{"compound": "PbVO3Cl", "space_group": "#62", "method": "DFT-HSE06", "theoretical minimum direct energy gap [eV]": 3.30, "theoretical band gap including spin-orbit coupling [eV]": 3.14, "theoretical Eg^dir (with SOC) [eV]": 3.28, "experimental value": "band gap = 2.25 eV (powder, diffuse reflectance)"}
{"compound": "Mn2TiS6", "space_group": "#12", "method": "DFT-HSE06", "theoretical minimum direct energy gap [eV]": 0.82}